Simulation summary

PET-OMat-S (machine-learned potential) gives Ni (#225) a Voigt–Reuss–Hill shear modulus of 93.12 GPa, a Hill-averaged Young's modulus of 242.9 GPa, a stiffness matrix element C11 of 283.6 GPa, a stiffness matrix element C12 of 168.3 GPa and a stiffness matrix element C44 of 128.4 GPa. In the lab, it shows a shear modulus of 76 GPa (typical value), a Young's modulus of 214 GPa (cold drawn), a C11 of 246.5 GPa (single crystal, 293 K, adiabatic), a C12 of 147.3 GPa (cubic, single crystal, 298 K) and a C44 of 124 GPa (cubic, single crystal, 298 K, adiabatic). MACE-MPA-0 (machine-learned potential) gives ordered MgGe₀.₅Si₀.₅O₃ (#146) (+1% biaxial strain in the (0001) plane) a ΔE vs. the undeformed cell of 2.790 meV/atom and a direction-averaged in-plane stress σip (positive for tension) of 4.608 GPa. SCAN predicts that ordered Mg₀.₇₅Zn₀.₂₅O (#221) has a cell volume per atom of 9 Å^3/atom. DFT (PBEsol) gives TiSiC₂ (#160) (remark: doubtful) a harmonic mean of the directional hole effective masses of 1.396 m₀. r2SCAN+D3(BJ) predicts that WSnS4 (P-3m1) has a formation energy of -0.5 eV per atom. DFT-LDA predicts that ScAlO3 (C2/m) (+0.75% biaxial strain in the (001) plane) has a longest O bond length in the first coordination shell of 2.292 Å and an εzz (z normal to the (001) plane) of -0.545 %. DFT (r2SCAN) predicts that TiFe (Pm-3m) has a formation energy of -0.2 eV per atom. Experimentally, TiFe (Pm-3m) has a formation enthalpy of -45 kJ/mol, or -0.233 eV per atom (at 298 K, by solution calorimetry). MACE-MPA-0 (machine-learned potential) predicts that ScNbO₄ (#115) has a cell volume per atom of 11 Å^3/atom.